DFT results

- LaCoIr2Si2 (Cmmm): PBE volume 16.1 Å³ per atom
- B1 calcium selenide: r2SCAN volume 26.1 Å³ per atom
- boron sulfide (P-6c2): r2SCAN+rVV10 volume 21.7 Å³ per atom; vs experiment: B2S3 (P21/c): volume 20.04 Å³/atom (diffraction)
- NaBi (P4/mmm): vdW-DF-cx volume 28.2 Å³ per atom
- PrPaB4C4 (P4/m): r2SCAN volume 10.8 Å³ per atom
- Th2CoAl3 (R-3m): r2SCAN volume 20.1 Å³ per atom
- NaSrSn2 (Cmcm): r2SCAN volume 31.5 Å³ per atom
- Sr2PtH6 (Fm-3m): r2SCAN volume 12.5 Å³ per atom
- Th2Pd3Ge4 (Cmcm): r2SCAN volume 19.6 Å³ per atom
- rhombohedral Ba2BiTaO6: r2SCAN volume 15.8 Å³ per atom
- Pb2VO2F5 (P-1): r2SCAN volume 14.4 Å³ per atom; vs experiment: volume 14.36 Å³/atom (100 K, diffraction)
- thallium antimony sulfide (R-3m): optB86b-vdW volume 25.7 Å³ per atom; vs experiment: TlSbS2 (P-1): volume 26.66 Å³/atom (diffraction)
- NiPtZn2 (Pmmm): r2SCAN volume 12.9 Å³ per atom
- KHfTiN3 (I4mm): r2SCAN volume 14.0 Å³ per atom
- BiRhTe (P213): rev-vdW-DF2 volume 23.6 Å³ per atom
- LaScCo4B4 (P4/mmm): r2SCAN volume 11.6 Å³ per atom